First-principles data

Formula; Symmetry; System; Functional; Remark; Highest zone-center phonon frequency [cm-1]; lab value
Ti2Cr; Cmcm; +2.4% uniaxial strain along [010], other dimensions held; DFT (PBEsol); without LO-TO splitting; 262; -
NbS2; R-3m; -; optB88-vdW; without LO-TO splitting; 382; NbS2 (3-layer polytype, R3m): highest zone-centre phonon = 450 cm⁻¹ (Raman spectroscopy)
Au4AgSn3; Pmm2; +2% uniaxial strain along [001], other dimensions held; DFT (r2SCAN); without LO-TO splitting; 163; -
anatase (TiO2); -; [001], [100] shear strain component = +4.5%; r2SCAN+D3(BJ)-ATM; without LO-TO splitting; 639; unstrained TiO2 (anatase, I41/amd): highest zone-centre phonon = 639 cm⁻¹ (powder, Raman)
SnBi2Se2Te2; R3m; +1.6% isotropic strain within the (0001) plane; GFN1-xTB (tight binding); without LO-TO splitting; 197; -
Fr2CdH4; I4/mmm; [001], [110] shear strain component = +1.8%; PET-MAD-S 1.6+D3(BJ) (machine-learned potential); "doubtful: it relaxed to a cell whose proportions differ from the given one's by over 8%; without LO-TO splitting"; 1177; -
TiSn2C3; P6_3mc; -; DFT (r2SCAN); without LO-TO splitting; 747; -
Pb3HgS3Te; Pmm2; -; SevenNet-0 (machine-learned potential); without LO-TO splitting; 191; -